Crystal & Symmetry & Case & Functional & Remark & Result & expt. \\
\hline
NiCuSn4 & P4/mmm & Cd substituting for Sn, 1 in 16 & WC & - & density of states within about 0.4 eV of the Fermi level 0.402 states/eV per atom & - \\
Sr2MoAlO6 & Fm-3m & neutral O interstitial, 40-atom cell & HSE06 & - & density of states within about 0.4 eV of the Fermi level 0.007 states/eV per atom; net spin moment of the cell 2 μB; largest spin moment on one atom 0.578 μB & - \\
WTaSSe3 & P-6m2 & bismuth-for-tantalum substitution (Bi_Ta), site fraction 1/6 & r2SCAN+rVV10 & - & density of states within about 0.4 eV of the Fermi level 0.314 states/eV per atom & - \\
AlTi2 & P-62m & neutral vacancy on the titanium sublattice (V_Ti) (next to 6 Al and 6 Ti), cell size N_atoms = 36 & HSEsol & - & density of states within about 0.4 eV of the Fermi level 0.550 states/eV per atom & - \\
In6P2As3Sb & P2/m & neutral As vacancy (site 1 of 2), 24-atom cell & HSE06 & - & density of states within about 0.4 eV of the Fermi level 0.304 states/eV per atom & - \\
AlB2-type chromium diboride & P6/mmm & - & HSE12s & - & density of states within about 0.4 eV of the Fermi level 0.175 states/eV per atom; spin polarisation near the Fermi level 7.95 %; largest spin moment on one atom 2.593 μB & ordered moment = 0.5 μB (hexagonal C32 (AlB2-type), single crystal, for Cr, neutron scattering) \\
Nb2Ta3HfN6 & P3m1 & neutral hafnium-on-tantalum antisite defect (Hf_Ta) (site 3 of 3), cell size N_atoms = 48 & PBEsol & - & density of states within about 0.4 eV of the Fermi level 0.230 states/eV per atom & - \\
MoWMg2O6 & R3 & chlorine-for-oxygen substitution (Cl_O) (site 2 of 2), site fraction 1/24 & r2SCAN & - & density of states within about 0.4 eV of the Fermi level 0.172 states/eV per atom; spin polarisation near the Fermi level -88.37 %; net spin moment of the cell 7 μB; largest spin moment on one atom 1.783 μB & - \\
RhMg2Ca & Pnma & - & HSE06 & - & density of states within about 0.4 eV of the Fermi level 0.417 states/eV per atom & - \\
CaRhGe2 & C2/m & - & r2SCAN & - & density of states within about 0.4 eV of the Fermi level 0.471 states/eV per atom & - \\
PdNi3PtLa & Imma & - & PBEsol & - & density of states within about 0.4 eV of the Fermi level 1.041 states/eV per atom; shear modulus (Hill average) 68.01 GPa; Young's modulus (Hill average) 179.5 GPa; highest zone-centre vibration of the computed cell 308.6 cm⁻¹; Poisson's ratio (Hill average) 0.320; longitudinal speed of sound in a polycrystal 4.819 km/s & - \\
Mg5Pt20Zn14Sn & I4/m & - & BEEF-vdW & doubtful & density of states within about 0.4 eV of the Fermi level 0.236 states/eV per atom & - \\
Pd4La2P3 & C2 & neutral vacancy on the phosphorus sublattice (V_P) (6-fold site), cell size N_atoms = 36 & r2SCAN & - & density of states within about 0.4 eV of the Fermi level 0.312 states/eV per atom & - \\
L10 AuCu & P4/mmm & - & rMS-RPBEl & - & density of states within about 0.4 eV of the Fermi level 0.297 states/eV per atom & - \\
Hf5Ge3 & P6_3/mcm & antimony-for-germanium substitution (Sb_Ge), site fraction 1/12 & r2SCAN+SOC & - & density of states within about 0.4 eV of the Fermi level 0.501 states/eV per atom & - \\
TaNb4Ga3 & C2/c & neutral Nb vacancy, 32-atom cell & optB88-vdW & - & density of states within about 0.4 eV of the Fermi level 0.680 states/eV per atom & - \\